DFT results

[r2SCAN-L] tetragonal V5RuSi2 (#115) (remark: doubtful: it includes the strain energy of another functional's geometry): formation energy = -0.55 eV/atom
[r²SCAN] rhombohedral Ag3Cu3Sn2 (#160), at 6 GPa: average volume per atom = 15.7 Å³/atom
[rMS-RPBEl] tetragonal PdNi2In (#119): N(E) within ~0.2 eV of E_F = 1.357 states/eV per atom, average v_F = 2.036 10⁵ m/s
[r2SCAN+rVV10] rhombohedral dibismuth triselenide: calculated E_g (direct) = 0.681 eV [lab value: band gap = 0.3 eV (quintuple-layer structure, ARPES)]
[GGA-PBEsol] cubic Ba2CaSeO6 (#225): K_0 = 123 GPa
[GGA-PBEsol] CoNiAl2 (Fm-3m): formation energy = -0.59 eV/atom
[GGA-PBEsol] hexagonal Ba2TlPCl2 (#187): calculated E_g (direct) = 0.612 eV
[MACE-MPA-0 (machine-learned potential)] Y6CP2S3 (C2/m): shear modulus (VRH average) = 60.24 GPa, Young's modulus E in the Hill approximation = 147.0 GPa, isotropic Poisson ratio (VRH) = 0.221, polycrystalline longitudinal elastic wave velocity v_l = 6.040 km s⁻¹, transverse elastic wave velocity in the polycrystal = 3.617 km s⁻¹, elastic Debye temperature θ_D = 430.9 K
[r²SCAN] hexagonal ScRhGe (#189), -1.6% uniaxial strain along [11-20]: N(E) within ~0.2 eV of E_F = 0.344 states/eV per atom, energy relative to the unstrained structure = 2.582 meV per atom, stress along the uniaxial loading direction (positive for tension) = -3.317 GPa
[LDA] monoclinic RbNaCdTe2 (#10): calculated E_g = 1.27 eV
[GGA-PBEsol] tetragonal lanthanum orthovanadate (#141), +1% uniaxial strain along [100] (remark: doubtful): hole effective mass (harmonic mean over directions) = 1.485 m_0
[PBEsol+SOC] orthorhombic CrFeIr2 (#47) (remark: doubtful): N(E) within ~0.2 eV of E_F = 0.983 states/eV per atom, largest local magnetic moment (spin contribution) = 2.731 μB, max. abs. orbital moment on a single atom = 0.097 μB